According to PBEsol, Pb2TiSnO6 [P4/mmm] (remark: without LO-TO splitting) has a highest optical phonon frequency at Γ of 774 1/cm.
According to MACE-MPA-0 (machine-learned potential), Cd<sub>2</sub>BiTaO<sub>6</sub> [R-3, no. 148] (ε<sub>biax</sub> = -3% in the (0001) plane) has a ΔE vs. the undeformed cell of 17.92 meV/atom and an average of the two in-plane principal stresses (tension taken as positive) of -4.733 GPa.
According to PET-OMat-S (machine-learned potential), cubic K<sub>2</sub>TeCl<sub>6</sub> (pressurized to 2 GPa) has a cell volume per atom of 27.5 Å³/atom. Measurements on K2TeCl6 (Fm-3m) at ambient pressure find a volume of 28.96 Å³/atom (diffraction).
At the PET-OMAD-S (machine-learned potential) level, Hf<sub>3</sub>C<sub>2</sub>N [C2/m, no. 12] (ε<sub>biax</sub> = +0.75% in the (010) plane) shows a cell volume per atom of 12.1 Å³/atom.
At the PET-OMat-S (machine-learned potential) level, Sc<sub>4</sub>Y<sub>3</sub>N<sub>7</sub> [C2/m, no. 12] (remark: without LO-TO splitting) shows a highest optical phonon frequency at Γ of 600 1/cm.
According to MACE-MPA-0 (machine-learned potential), SrLaInO<sub>4</sub> [I4mm, no. 107] has a formation enthalpy of -2.65 eV atom⁻¹.
According to r2SCAN, HgZn<sub>3</sub>S<sub>2</sub>Se<sub>2</sub> [Cm, no. 8] (uniaxially strained by -0.75% along [100]) has a cell volume per atom of 22.5 Å³/atom.
According to LAK, NiAg2 [I4/mmm] (remark: doubtful) has a DOS within ~0.2 eV of E<sub>F</sub> of 0.577 states/eV per atom.
According to PBEsol, K<sub>2</sub>BaGeO<sub>4</sub> [C2, no. 5] (lattice fixed to that of K<sub>2</sub>PbGeO<sub>4</sub>) has a theoretical VBM–CBM gap of 2.90 eV.
According to PBEsol, K<sub>2</sub>AuAs [Cmcm, no. 63] (remark: without LO-TO splitting) has a highest optical phonon frequency at Γ of 216 1/cm.
According to PBEsol, K<sub>3</sub>Li<sub>3</sub>PAs [R3m, no. 160] (remark: doubtful) has a harmonic mean of the directional hole effective masses of 1.777 m_e.
According to PBEsol, NiCu [Cmmm, no. 65] has a volumetric mass density of 9.353 g cm⁻³, an average nearest-neighbor distance of 2.420 Å, a lattice constant a of 2.582 Å, a b of 4.093 Å, a c of 4.106 Å and an avg. NN distance at the Ni site (14 neighbors) of 2.582 Å.